We ran PBE on Ta2NbC3 (space group P-3m1, #164) (P = 3 GPa) and found that its volume is 11.1 Å³/atom.
We ran rVV10 on GeSb2S4 (space group R-3m, #166) ((0001)-plane biaxial strain: +1%) and found that its volume is 23.6 Å³/atom.
We ran PET-OMAD-S (machine-learned potential) on ordered Mg0.25Zn0.75O (space group R3m, #160) ((10-10)-plane biaxial strain: -0.5%) and found that its volume is 11.8 Å³/atom.
We ran PBE on B2 CoFe and found that its volume is 11.5 Å³/atom. Measurements on CoFe (Pm-3m) find a volume of 11.66 Å³/atom (diffraction).
We ran PET-OMat-S (machine-learned potential) on Hf2TiN3 (space group Immm) (+1.6% biaxial strain in the (001) plane) and found that its volume is 11.3 Å³/atom.
When pyrite-type OsSe2 ((001)-plane biaxial strain: -1.2%) is calculated with PBEsol, the volume is 17.2 Å³/atom. When unstrained OsSe2 (Pa-3) is measured, the volume is 17.52 Å³/atom (diffraction).
We ran LDA on BiNbC2 (space group P63mc, #186) (P = 0.5 GPa) and found that its volume is 18.3 Å³/atom.
We ran PET-OMat-S+D3(BJ) (machine-learned potential) on CsLiH4SO5 (space group Cm, #8) ((001)-plane biaxial strain: -3%) and found that its volume is 12.1 Å³/atom. In the lab, unstrained CsLiH4SO5 (Cm) shows a volume of 12.84 Å³/atom (diffraction).
We ran PBE+D3 on ordered In0.5Al0.5As0.5Sb0.5 (space group P3m1, #156) and found that its volume is 29.0 Å³/atom.
We ran PBE on KIn2CSb (space group P4mm, #99) ((001)-plane biaxial strain: +3%) and found that its volume is 30.0 Å³/atom.
We ran MACE-MPA-0 (machine-learned potential) on ordered CdSe0.5Te0.5 (space group P-4m2, #115) and found that its volume is 33.3 Å³/atom.
We ran PBE on AuCuSn8 (space group C222) (remark: doubtful: the k-mesh, or the interpolation on it, may be too coarse) and found that its volume is 25.5 Å³/atom.
When AgAuTe (space group Cmcm, #63) is calculated with PBEsol, the volume is 24.5 Å³/atom.
We ran LDA on ZrVSi (space group P4/nmm, #129) and found that its volume is 15.6 Å³/atom. When it is measured, the volume is 16.41 Å³/atom (diffraction).
We ran WC on LiFeF4 (space group Cmmm, #65) (remark: not the ground state) and found that its volume is 11.1 Å³/atom.
We ran MACE-MPA-0 (machine-learned potential) on PdNiGe2 (space group Pmn21, #31) ((010)-plane biaxial strain: -2.4%) and found that its volume is 14.8 Å³/atom.
We ran PBE+U on SrCoCrF7 (space group C2) and found that its volume is 13.2 Å³/atom.
When Li2Au (space group R3m, #160) is calculated with PET-OMAD-S (machine-learned potential), the volume is 16.4 Å³/atom.
When ordered Hf1.5Ti0.5N (space group Amm2, #38) (uniaxial strain ∥ [001]: +2.4%) is calculated with PBEsol, the volume is 14.5 Å³/atom.
When fluorite CaF2 ((001)-plane biaxial strain: -1%) is calculated with PBE+D3(BJ), the volume is 13.4 Å³/atom. In the lab, unstrained CaF2 (Fm-3m) shows a volume of 13.59 Å³/atom (diffraction).
When ordered Si0.375Ge0.625 (space group Pm, #6) ((010)-plane biaxial strain: -1%) is calculated with PBEsol, the volume is 21.5 Å³/atom.
We ran MACE-MPA-0 (machine-learned potential) on ordered Hf0.5Ti0.5NbO4 (space group Cmm2, #35) (uniaxial strain ∥ [001]: +1.5%) and found that its volume is 12.1 Å³/atom.
When ScAlO3 (space group C2/m, #12) ((001)-plane biaxial strain: -1.6%) is calculated with rigid-ion Morse (force field), the volume is 10.7 Å³/atom. In the lab, unstrained ScAlO3 (Pnma) shows a volume of 9.30 Å³/atom (293 K, diffraction).
We ran PBE on ScVGe4 (space group F222, #22) ((010)-plane biaxial strain: -1%) and found that its volume is 16.3 Å³/atom.